Crystal; Symmetry; System; Method; Remark; Result; experiment
Ga4Te3Se; P3m1; Cd substituting for Ga (site 4 of 4), 1 in 16; optB88-vdW; doubtful; "net spin magnetization integrated over the cell 0.000 μB; largest single-site spin moment (m_max) 0.000 μB"; -
HfTiO4 (hafnium titanate); I4_1/amd, #141; (110) surface, 9.5 Å thick film; PET-OMAD-S (machine-learned potential); -; surface energy σ 1.0 J m⁻²; -
YTaO4 (yttrium tantalate); I-4m2, #119; (100) surface, 8.0 Å thick film; revPBE; -; surface energy σ 0.5 J m⁻²; -
CsRbH2; R-3m, #166; (11-20) surface, 6.6 Å thick film; PBE; -; electron affinity χ 1.2 eV; -
BaNi2As2; C2/m, #12; (001) surface, 7.8 Å thick film; PBEsol; -; "average nearest-neighbour interatomic distance 2.480 Å; vertical distance between the film's topmost and bottommost nuclei 6.626 Å; minimum distance between any two atoms 2.286 Å"; -
TiHfCN; R3m, #160; -; PBEsol; -; computed energy gap 0.0 eV; -
CdS (cadmium sulphide); I-4m2, #119; S-site As, (001)-oriented, in-plane biaxial strain of -0.5%, 1 of 16 sites doped; PBE; -; substitutional energy 2.3 eV; -
Fe (iron); Fm-3m, #225; (001) surface, 3.4 Å thick film; MEAM (force field); -; surface energy σ 2.3 J m⁻²; Fe (Im-3m): mean surface energy 2.1 J/m² (generally measured just below the melting point)
WMoTe4; Pmn21; sheet, 2 layers; LDA; -; E_vac − EF 4.0 eV; -
Sn4Se3S5; Cm; -; PBE+D3(BJ); doubtful; directionally averaged hole effective mass (harmonic mean) 0.888 m_e; -
half-Heusler titanium cobalt antimonide; -; -; WC; doubtful: it includes the strain energy of another functional's geometry; formation energy -0.7 eV per atom; -
WMoC; P2_12_12, #18; -; PBE; -; average DOS within approximately ±0.4 eV of the Fermi level 0.520 states/eV per atom; -
SnGeSiN4; Cm, #8; neutral Ge vacancy (6-fold site), supercell size: 28 atoms, reference: pure elements; TPSS; doubtful: it includes the strain energy of another functional's geometry; formation energy E_f 6.5 eV; -
molybdite (molybdenum(VI) oxide); -; 2D sheet, 2 monolayers; PBE0@PBE; -; computed minimum direct band gap 4.857 eV; MoO3 (orthorhombic alpha-MoO3, Pnma): smallest direct gap 3.2 eV (nanostructure, diffuse reflectance spectroscopy)
LuAl3; P6_3/mmc, #194; (0001) surface, 4.6 Å thick film; PBEsol; doubtful; average DOS within approximately ±0.2 eV of the Fermi level 0.735 states/eV per atom; -
MoCo; P4/mmm; (101) surface, 12.8 Å film; r2SCAN; -; average DOS within approximately ±0.2 eV of the Fermi level 0.897 states/eV per atom; -
ZrTi3O8; Cmmm, #65; neutral O vacancy (site 2 of 3), supercell size: 24 atoms, reference: pure elements; PBEsol; -; formation energy E_f 4.7 eV; -
Al (aluminum); -; -; WC; -; "average DOS within approximately ±0.4 eV of the Fermi level 0.422 states/eV per atom; direction-averaged ωp 12.42 eV; ρ × λ (directional average) 5.073 10⁻¹⁶ Ω m²"; plasma energy 14.76 eV (Drude parameter), product of resistivity and mean free path 7.6 10⁻¹⁶ Ω m² (single crystal, by Fuchs' model, residual resistivity against thickness)
Si4Ge3C; P-43m; -; PW91; -; average DOS within approximately ±0.4 eV of the Fermi level 0.095 states/eV per atom; -
ZnGeAs2 (zinc germanium arsenide); R3m, #160; (11-20) surface, 6.0 Å thick film; PBE; -; E_vac − EF 5.1 eV; -
Ta2NbC3; Immm; (001) surface, 9.4 Å film; PBEsol; -; E_vac − EF 4.1 eV; -
Rb2ClBr; P4/mmm, #123; (110) surface, 14.5 Å thick film; PET-MAD-S 1.6 (machine-learned potential); -; surface energy σ 0.2 J m⁻²; -
Ga3Sb2P; Imm2, #44; (010) surface, 18.7 Å thick film; PBEsol; -; surface energy σ 0.6 J m⁻²; -
BeCo2Si; Fm-3m, #225; neutral Co-on-Be antisite, supercell size: 32 atoms; PBEsol; -; "average DOS within approximately ±0.4 eV of the Fermi level 0.606 states/eV per atom; spin polarization near EF -12.31 %; net spin magnetization integrated over the cell 1.639 μB; largest single-site spin moment (m_max) 0.859 μB"; -